Within DFT (r2SCAN), marshite (CuI) is found to have an atomic volume of 27.3 Å3/atom. As measured, it has a volume of 29.08 Å³/atom (diffraction).